As measured, SrZnO2 (Pnma) has a band gap of 3.95 eV (nanostructure, optical absorption edge). At the DSH level, the strontium zinc oxide SrZnO2 (R-3m) (+2% biaxial strain in the (10-10) plane, other dimensions held) shows a theoretical energy band gap of 5.2 eV.
At the DSH level, KSeO4 (P-1) shows a theoretical energy band gap of 9.1 eV.
According to HSE06 hybrid DFT, Ce2CN2O2 (P-3m1) (remark: doubtful) has a theoretical energy band gap of 2.8 eV.
According to r²SCAN+rVV10+SOC, AgC5N6H3 (P21/c) (+1.2% uniaxial strain along [001]) has a theoretical energy band gap of 1.4 eV.
At the HSE06 hybrid DFT level, ZrTi2N3 (I4/mmm) (-2.25% uniaxial strain along [110], other dimensions held) shows a theoretical energy band gap of 0.0 eV.
At the DFT-LDA level, Ca3ZnO (Pm-3m) (+1% biaxial strain in the (110) plane) shows a theoretical energy band gap of 0.0 eV.
According to HSE12s, the magnesium scandium oxide Mg2Sc6O (Fm-3m) has a theoretical energy band gap of 0.0 eV.
In experiments on CdTe (F-43m), the band gap is 1.45 eV (bulk). According to r2SCAN meta-GGA, rock-salt CdTe has a theoretical energy band gap of 0.0 eV.